Computed values

Compound & Space group & Case & Theory & Result & expt. \\
\hline
rock-salt sodium bromide & Fm$\bar{3}$m & at 1.5 gigapascals & RPBE & average volume per atom 27.4 Å³/atom & NaBr (Fm-3m) at ambient pressure: volume = 26.65 Å³/atom (305 K, diffraction) \\
CSi3O8 & P3 & - & HSE06 & theoretical min. direct gap 7.700 eV & - \\
Sr$_2$HgCrS$_4$ & P4/mmm & +3% [001]/[100] shear strain & PBEsol & net spin moment 0.00 μB per atom & - \\
Bi$_2$S$_3$ (bismuth(III) sulfide) & - & two-dimensional crystal, in the unit cell of Bi$_2$Se$_3$ & revPBE+D3 & VBM depth below vacuum 6.37 eV & - \\